## cristobalite-type boron orthophosphate
HSE06@PBE results
theoretical band gap E_g: 9.42 eV

## W2Ta2Se7Te (space group Pm)
HSE03 results
theoretical band gap E_g: 0.00 eV

## Hg₃SeTe₂ (space group Imm2)
DFT (PBEsol) results
theoretical band gap E_g: 0.00 eV

## WFe₂Al (space group I4/mmm)
optB86b-vdW results
theoretical band gap E_g: 0.00 eV

## Si₇C (space group C2/m), +1.5% biaxial strain in the (001) plane
GFN1-xTB (tight binding) results
theoretical band gap E_g: 0.00 eV

## Sc₂In₂YAlN₆ (space group Cm)
HSE06 hybrid DFT results
theoretical band gap E_g: 2.79 eV

## B11 TiCu, +2.25% biaxial strain in the (001) plane, other dimensions held
DFT-LDA results
theoretical band gap E_g: 0.00 eV

## BaSnO₂ (space group P4mm), on the lattice of PbSnO2
HSE06@PBE results
theoretical band gap E_g: 1.97 eV

## AlP (aluminum monophosphide) (space group F4̄3m), on the lattice of AlAs
PBE+D3(BJ) results
theoretical band gap E_g: 1.88 eV
experimental value: unstrained AlP (F-43m): band gap = 2.43 eV

## InY₂AlN₄ (space group P3m1), -0.5% biaxial strain in the (0001) plane
SCAN results
theoretical band gap E_g: 1.49 eV

## AuGaTe₂ (space group P3m1), +2% biaxial strain in the (0001) plane
RPBE results
theoretical band gap E_g: 0.00 eV

## ZrTi₃O₈ (space group Cm)
DFT (PBE) results
theoretical band gap E_g: 2.32 eV

## Cd₂SeTe (space group Cm), -2% biaxial strain in the (001) plane
HSE06@PBE results
theoretical band gap E_g: 1.07 eV

## Be₃ZnO₄ (space group I4̄2m), +1% biaxial strain in the (001) plane
PBE0@PBE results
theoretical band gap E_g: 7.03 eV

## Ta₃NbO₁₀ (space group Pm)
HSE06@PBE results
theoretical band gap E_g: 3.65 eV

## GaSbSe2Te, sheet
DFT (PBEsol) results
remark: doubtful: the gap is so narrow that the bands may be crossed or inverted
theoretical band gap E_g: 0.07 eV

## α-LiFeO2-type lithium indate
HSE06@PBE results
theoretical band gap E_g: 3.29 eV
experimental value: optical gap = 4.0 eV (from a Tauc plot, at an unstated temperature, by diffuse reflectance, on a powder)

## rutile-type magnesium difluoride, -1.5% biaxial strain in the (001) plane
HSE06@PBE results
theoretical band gap E_g: 9.21 eV
experimental value: unstrained MgF2 (P42/mnm): band gap = 12.4 eV (reflectance)

## AgCu₃As₄S₄ (space group Pm), -1% biaxial strain in the (001) plane
DFT (PBEsol) results
theoretical band gap E_g: 0.00 eV

## HfMoN₂ (space group P6̄m2), on the lattice of HfZrN2
SCAN results
theoretical band gap E_g: 0.00 eV

## tetragonal lead(II) titanate (space group P4mm), +1.6% biaxial strain in the (001) plane
HSE03 results
theoretical band gap E_g: 2.60 eV

## FeB-type titanium monosilicide, -1% uniaxial strain along [001]
DFT (PBEsol) results
theoretical band gap E_g: 0.00 eV
experimental value: unstrained TiSi (Pnma): band gap = 0 eV (metallic, no gap)

## BaCdN₂C₂S₂Cl₂ (space group Pm), on the lattice of BaPbN2C2S2Cl2
GLLB-SC results
theoretical band gap E_g: 3.24 eV

## CeNiSi₂ (space group Cmcm), -2% biaxial strain in the (001) plane
r2SCAN meta-GGA results
theoretical band gap E_g: 0.00 eV
experimental value: unstrained CeNiSi2 (Cmcm): band gap = 0 eV (a metal, no gap)